DFT results

formula & space group & method & cell volume per atom [Å3/atom] & experimental value \\
\hline
RaRuCl6 & C2/c & r2SCAN+rVV10 & 27.9 & - \\
Y$_{4}$CaSi$_{3}$O$_{13}$ & P6$_{3}$, no. 173 & r2SCAN & 12.2 & - \\
Cs3NaSe2 & Ibam & r2SCAN+rVV10 & 39.7 & - \\
CuSn(NH3)2(OH)6 & P-1 & r2SCAN+rVV10 & 7.5 & volume 7.88 Å³/atom (diffraction) \\
LaCa$_{2}$Sr$_{8}$ & C2/m, no. 12 & r2SCAN & 52.5 & - \\
Al$_{2}$Rb$_{3}$As$_{3}$ & P2$_{1}$/m, no. 11 & r2SCAN+rVV10 & 29.0 & - \\
Fe$_{3}$V$_{2}$ & I4/mmm, no. 139 & r2SCAN & 12.4 & - \\
AuCu$_{2}$Pd$_{2}$Mn & Pmc2$_{1}$, no. 26 & r2SCAN & 14.2 & - \\